Within WC, LaMn3Si2 (space group #191) (NSP calculation) (remark: doubtful: it includes the strain energy of another functional's geometry) is found to have an energy relative to the FM-initialized state of 200.4 meV per Mn atom. MgCu2-type BaPt2 was studied in PBE, where its VRH Poisson's ratio equals 0.335, its polycrystalline longitudinal elastic wave velocity v_l equals 3.389 km/s, its transverse elastic wave velocity in the polycrystal equals 1.689 km/s and its Debye temperature from elastic constants equals 201.9 K. Within rev-vdW-DF2, WMoO6 (space group P21/m) (+1.5% biaxial strain in the (001) plane) is found to have a calculated band gap of 1.40 eV. Within PBE, a two-dimensional crystal of Se2V (remark: doubtful) is found to have a largest single-site spin moment (m_max) of 0.762 μ_B. Within r2SCAN, Ba2PbTiO6 (space group Pmm2) (-2.4% uniaxial strain along [100]) is found to have an E_strain of 6.211 meV per atom and a uniaxial stress (+ tensile, − compressive) of -5.605 GPa. A two-dimensional crystal of S4Se2VW2 was studied in PBEsol, where its magnetic moment per atom equals 0.00 Bohr magnetons per atom. Within LDA, rock-salt InSb (space group Fm-3m) is found to have an average DOS within approximately ±0.2 eV of the Fermi level of 0.643 states/eV per atom and an average Fermi velocity of 9.959 10⁵ m/s. Sc2YN3 (space group P-3m1) was studied in LDA, where its average volume per atom equals 11.9 Å3/atom. Ga2Mn2O9Sb2 (space group #55) was studied in PBE+U, where its E_f equals -2.00 eV per atom. GaInNSb (space group #156) ((0001) in-plane biaxial strain of +1%) was studied in PBEsol, where its relative change in the (0001) interplanar spacing equals -0.635 %. Within PBEsol, D03 Fe3Ga (external pressure of 5 GPa) is found to have an average volume per atom of 11.3 Å3/atom. Experimentally, Fe3Ga (Pm-3m) at ambient pressure has a volume of 12.67 Å³/atom (diffraction). Al2PAs (space group R3m) was studied in MACE-MPA-0+D3(BJ) (machine-learned potential) (remark: without LO-TO splitting), where its maximum zone-center phonon frequency (no LO-TO splitting) equals 412 cm-1. T2-Al2C2Mg ((11-20) in-plane biaxial strain of -0.8%) was studied in PET-OMat-S (machine-learned potential), where its E_strain equals 1.449 meV per atom and its average in-plane stress (tensile positive) equals -2.447 GPa. HfN3TiZr (space group #156) was studied in PBEsol, where its length of lattice vector a equals 3.136 Å, its lattice constant c equals 7.639 Å, its density ρ equals 9.177 g/cm³ and its average nearest-neighbor distance ⟨d_NN⟩ equals 2.191 Å. Within LAK, In2Ga2AsP3 (space group R3m) (remark: doubtful: it includes the strain energy of another functional's geometry) is found to have an E_f of -0.46 eV per atom. SrBaHf2O6 (space group Fm-3m) was studied in MACE-MPA-0 (machine-learned potential), where its E_f equals -3.52 eV per atom. Within HSE06@PBE, ordered W0.5Mo0.5Te2 (space group #164) (under uniaxial strain of -1% in the [0001] direction) is found to have a calculated smallest valence-to-conduction band gap at the same k-point of 1.435 eV. CuInPb2 (space group #123) (in the unit cell of Pt2CuIn) was studied in LDA, where its average DOS within approximately ±0.2 eV of the Fermi level equals 0.293 states/eV per atom and its average Fermi velocity equals 12.47 10⁵ m/s. Within PBEsol, a two-dimensional crystal of Bi5S9Sb is found to have an electron affinity (EA) of 5.28 eV. Within SevenNet-0 (machine-learned potential), Au2FeO4Sc (space group #12) ((001) in-plane biaxial strain of -0.5%) is found to have an average volume per atom of 13.5 Å3/atom. Within PBEsol, O2Sn (space group #180) is found to have an effective mass of electrons of 0.36 m0. In the lab, O2Sn (P42/mnm) shows an electron mass of 0.3 m_e (density-of-states). β-SbO2 (space group C2/c) (+1.5% uniaxial strain along [100]) was studied in PBEsol, where its length of lattice vector a equals 12.25 Å, its lattice constant b equals 4.853 Å, its lattice constant c equals 5.395 Å, its density ρ equals 6.587 g/cm³, its average nearest-neighbor distance ⟨d_NN⟩ equals 2.010 Å and its minimum first-shell distance around Sb equals 1.982 Å. In the lab, SbO2 (C2/c) shows a = 12.057, b = 4.835, c = 5.384 Å (single crystal, single-crystal X-ray diffraction, on the paper's own axes). In the lab, unstrained SbO2 (cervantite, Pna21) shows a density of 6.64 g/cm³. Within PET-MAD-S 1.6 (machine-learned potential), CdHgSe2 (space group P3m1) (-3% biaxial strain in the (11-20) plane) is found to have an average volume per atom of 28.6 Å3/atom. Within PBE, MgGeO3 (space group C2/m) (-1.5% biaxial strain in the (001) plane) (remark: doubtful) is found to have a reciprocal of the direction-averaged inverse hole effective mass of 4.694 m0.